First-principles data

Within SevenNet-l3i5 (machine-learned potential), palladium nickel silicide (PdNi3Si4) [Pmc21, no. 26] (remark: without LO-TO splitting) is found to have a top optical phonon of 398 cm-1.
Within PBE+D4, Cd6S3Se2Te [Cm, no. 8] (-1.5% uniaxial strain along [001], other dimensions held) is found to have a mean electron mass of 0.09 m_e.
Measurements on Ni0.75Pd0.25 (alloy, Fm-3m) find a saturation moment per atom of 0.59 μB. the Ni-Pd compound Ni3Pd [Fm-3m, no. 225] was studied in r²SCAN, where its net moment equals 0.60 μB/atom.
Within GGA-PBEsol, the Ni-Pt compound Ni3Pt [Pm-3m, no. 221] (on the lattice of Ni3Fe) is found to have a largest spin moment on one atom of 0.593 μB.
Within MACE-MPA-0 (machine-learned potential), GaAlCO [P3m1, no. 156] (+3.6% uniaxial strain along [0001]) (remark: doubtful: it relaxed to a cell whose proportions differ from the given one's by over 8%) is found to have a volume of 12.6 Å³/atom.
Within revTPSS, hafnium tungsten zirconium silicide (HfWZr2Si4) [Pm, no. 6] is found to have a density of states within about 0.2 eV of the Fermi level of 0.488 states/eV per atom.
Within GGA-PBE, rock-salt holmium arsenide (+1.5% biaxial strain in the (110) plane) (remark: not the ground state) is found to have a net moment of 1.92 μB/atom.
the Mn-Fe-Co-Ni compound MnFe2CoNi8 [P4/mmm, no. 123] (-3% uniaxial strain along [001]) was studied in GGA-PBE, where its density of states within about 0.4 eV of the Fermi level equals 0.880 states/eV per atom, its spin polarisation near the Fermi level equals -43.01 %, its largest spin moment on one atom equals 3.094 μB, its energy relative to the unstrained cell equals 5.360 meV/atom and its uniaxial stress, positive in tension equals -4.821 GPa.
TeMoO6 [P4/mmm, no. 123] was studied in LDA (remark: doubtful), where its density of states within about 0.2 eV of the Fermi level equals 0.139 states/eV per atom.
yttrium scandium indium nitride (YScIn2N4) [R-3m, no. 166] (-3% uniaxial strain along [11-20]) was studied in PBEsol0, where its calculated band gap equals 3.41 eV.
TaW3S7Se [P3m1, no. 156] was studied in PBE+D3(BJ), where its lattice constant a equals 3.206 Å, its lattice constant c equals 24.31 Å, its density equals 7.950 g/cm³, its mean distance to the nearest neighbour equals 2.433 Å, its shortest distance from W to its first shell of neighbours equals 2.409 Å and its longest distance from W to its first shell of neighbours equals 2.530 Å.
Within MACE-MPA-0 (machine-learned potential), TiSiO4 [P321] is found to have a volume of 19.1 Å³/atom.
Within PBE+U, Er2Mn3Sb3O14 [C2/m] is found to have an energy of formation of -2.48 eV/atom.
In experiments on unstrained Zr3Al3C5 (P63/mmc), a = 3.347, c = 27.642 Å (powder, X-ray diffraction) and the density is 5.02 g/cm³ (ceramic). zirconium aluminum carbide (Zr3Al3C5) [P63/mmc, no. 194] (-1.5% uniaxial strain along [1-100]) was studied in GGA-PBE, where its lattice constant a equals 3.321 Å, its lattice constant c equals 27.78 Å, its density equals 5.142 g/cm³, its mean distance to the nearest neighbour equals 2.138 Å, its shortest distance from C to its first shell of neighbours equals 1.925 Å and its longest distance from C to its first shell of neighbours equals 2.381 Å.
Within SCAN, HgZn5S4Se2 [Cm, no. 8] (remark: doubtful: it includes the strain energy of another functional's geometry) is found to have an energy of formation of -0.75 eV/atom.
Hf3C2N [C2/m, no. 12] (+1.5% biaxial strain in the (010) plane) was studied in r²SCAN, where its lattice constant a equals 14.37 Å, its lattice constant b equals 3.227 Å, its lattice constant c equals 6.604 Å, its density equals 12.78 g/cm³, its mean distance to the nearest neighbour equals 2.297 Å and its shortest distance from Hf to its first shell of neighbours equals 2.281 Å.
potassium sodium chromium oxide (K3NaCr2O8) [P-3m1, no. 164] (+3% uniaxial strain along [0001]) was studied in r²SCAN, where its energy relative to the unstrained cell equals 2.851 meV/atom and its uniaxial stress, positive in tension equals 2.022 GPa.
Ta5NbN3 [Cm] was studied in GGA-PBE, where its calculated band gap equals 0.00 eV.
Within r²SCAN, the Al-Cu compound AlCu [R-3m, no. 166] (+1% biaxial strain in the (10-10) plane, other dimensions held) (remark: doubtful) is found to have a mean Fermi velocity of 7.999 10⁵ m/s.
Within PET-OMat-S (machine-learned potential), lead titanate [P63/mmc, no. 194] (on the lattice of BaTiO3) is found to have a lowest optical phonon at the zone centre (negative if imaginary) of -160.9 cm⁻¹.
Within rSCAN, Ga4P3N [Cm] (+2.4% biaxial strain in the (010) plane) is found to have an energy relative to the unstrained cell of 14.07 meV/atom and a mean in-plane stress, positive in tension of 5.057 GPa.
Within r²SCAN, ordered Hf0.75Ti0.25O2 [Amm2, no. 38] is found to have a mean electron mass of 2.59 m_e.
the Fe-Co-Ni compound Fe3Co2Ni [Cmmm, no. 65] (-1% biaxial strain in the (001) plane) was studied in GGA-PBE, where its net moment equals 2.05 μB/atom.
ordered NbAs0.25P0.75 [Pmm2, no. 25] was studied in PET-OMat-S (machine-learned potential) (remark: without LO-TO splitting), where its top optical phonon equals 365 cm-1.
bismuth titanium oxide (BiTiO3) [R3m, no. 160] was studied in AM05 (remark: doubtful: it includes the strain energy of another functional's geometry), where its energy of formation equals -2.15 eV/atom.
ordered In0.75Ga0.25As [P-43m, no. 215] was studied in GGA-PBE (remark: doubtful; without LO-TO splitting), where its top optical phonon equals 209 cm-1.
platinum indium phosphide (Pt5InP) [P4/mmm, no. 123] (+0.5% biaxial strain in the (110) plane) was studied in GGA-PBE, where its calculated band gap equals 0.00 eV.
Measurements on AlN (F-43m) find a smallest direct gap of 5.93 eV (film, spectroscopic ellipsometry). B1 aluminum nitride was studied in GW (G₀W₀@PBE), where its calculated smallest direct gap equals 7.431 eV.
VSbO2F2 [C2/c, no. 15] was studied in PBE+U, where its net moment equals 0.00 μB/atom.
lead tin selenide (Pb4SnSe5) [I4/mmm, no. 139] (+1.5% biaxial strain in the (001) plane) was studied in PET-OMat-S (machine-learned potential), where its energy relative to the unstrained cell equals 4.549 meV/atom and its mean in-plane stress, positive in tension equals 1.589 GPa.
NaLiS2 [P63/mmc] was studied in RPBE (remark: doubtful: the differences between the cells may be largely numerical noise or rounding), where its mean electron mass equals 0.44 m_e.
Ti5Ge3 [P63/mcm] (-3% uniaxial strain along [1-100], other dimensions held) was studied in PET-OMAD-S (machine-learned potential), where its energy relative to the unstrained cell equals 11.21 meV/atom and its uniaxial stress, positive in tension equals -7.875 GPa.